DFT results

Crystal	Space group	Case	measured	Functional	Remark	Result
WSSe	R3m	sheet, 2 layers	-	DFT (LDA)	doubtful	electron affinity 4.81 eV
lithium thiogallate	-	(11$\bar{2}$0)-oriented slab, slab thickness of about 8 Å, indexed in the ordered cell, S atoms nearest the surface replaced with O	-	PBE+D3(BJ)	-	theoretical smallest direct gap 2.288 eV
zinc blende gallium phosphide	#216	-	shear modulus = 56.5 GPa, Young's modulus = 140 GPa, C11 = 141.2 GPa (cubic ZnS structure), C12 = 62.53 GPa (single crystal, 300 K), C44 = 71.6 GPa (293 K), Poisson's ratio = 0.31 (single crystal)	PET-OMat-S (machine-learned potential)	-	shear modulus (Hill average) 49.82 GPa; Young's modulus (Hill average) 122.4 GPa; elastic constant C11 122.1 GPa; elastic constant C12 51.43 GPa; elastic constant C44 62.73 GPa; Poisson's ratio (Hill average) 0.228
Ag	Fm-3m	(111) surface, 4.7 Å film	Ag (Fm-3m): mean surface energy = 1.14 J/m² (crystal-vapour)	PBE+D3	doubtful: it includes the strain energy of another functional's geometry	surface energy 1.31 J/m2
BN	F-43m	-	formation enthalpy = -266.9 kJ/mol (powder, 298.15 K, fluorine bomb calorimetry)	DFT-PBEsol	-	formation energy -1.39 eV/atom
Mo$_4$SSe$_7$	#8	V$_\text{Mo}^{0}$ defect (site 4 of 4), 24-site supercell, all Δμ = 0 relative to the elemental phases	-	MACE-MPA-0+D3(BJ) (machine-learned potential)	-	formation energy 3.92 eV
AlBP$_2$	#12	Ge$_\text{P}$ defect (next to 1 Al, 2 B and 1 P), substitution level 1/24	-	rVV10	-	substitution energy 0.86 eV
Fe2RhCo	P4/mmm	-	-	DFT-PBE	-	net magnetic moment 2.14 μB/atom
barium ruthenium phosphide BaRu$_2$P$_2$	#139	V$_\text{P}^{0}$ defect, supercell of 25 atoms	-	DFT-PBEsol	-	mean outward shift of the defect site's first shell of neighbours 0.007 Å; largest shift of a host atom 0.040 Å
zirconium titanium nitride ZrTiN$_2$	#166	(11$\bar{2}$0) face, d$_{slab}$ = 4.7 Å	-	optB88-vdW	-	work function 2.92 eV
Fe$_2$SeTe	#59	(100) face, d$_{slab}$ = 7.8 Å	-	DFT-PBEsol	doubtful	net magnetic moment 0.61 μB/atom
In$_2$SeS	#160	freestanding sheet, 2L	-	PBE+D3(BJ)	doubtful	ionization energy 6.02 eV
hafnium zirconium tin sulfide HfZrSnS$_6$	#156	Bi$_\text{Zr}$ defect, substitution level 1/4	-	r²SCAN+rVV10	doubtful	net spin moment of the cell 0.007 μB; largest spin moment on one atom 0.001 μB
Fe8W2MoTi	P3m1	-	-	DFT-PBEsol	doubtful: it includes the strain energy of another functional's geometry	energy of mixing from TiMo3Fe8 and TiW3Fe8 in the P3m1 structure -0.218 meV/atom
WMoSe$_2$Te$_2$	#187	Te$_\text{Se}^{0}$ defect, supercell of 24 atoms	-	rev-vdW-DF2	-	mean outward shift of the defect site's first shell of neighbours 0.050 Å; largest shift of a host atom 0.051 Å
Sb4S3Te3	Cm	sheet, 2 layers	-	PBE+D3(BJ)	-	mean electron effective mass 0.14 m_e